| formula | space group | system | functional | result | measured |
|---|---|---|---|---|---|
| monoclinic TaSn2S4Se2 | C2/m | - | rVV10 | density of states within about 0.2 eV of the Fermi level 0.277 states/eV per atom; shear modulus (Hill average) 20.27 GPa; Young's modulus (Hill average) 51.14 GPa; Poisson's ratio (Hill average) 0.262 | - |
| tetragonal Nb-Ni-Al compound NbNi4Al5 | P4/mmm | neutral vacancy on the aluminum sublattice (V_Al) (site 3 of 3), 40 atoms per supercell, pure elements as reference | MACE-MPA-0 (machine-learned potential) | formation energy 2.44 eV | - |
| orthorhombic calcium gold nitride (Ca2AuN) | Cmcm | - | r²SCAN | lattice constant a 3.528 Å; lattice constant b 18.19 Å; lattice constant c 4.929 Å; density 6.113 g/cm³; mean distance to the nearest neighbour 2.521 Å; shortest distance between two atoms 2.393 Å | a = 3.581, b = 18.064, c = 4.919 Å (diffraction, on the paper's own axes) |
| MgY2Sc | P4mm | (110) surface, 9.9 Å film | HSE | density of states within about 0.2 eV of the Fermi level 1.085 states/eV per atom | - |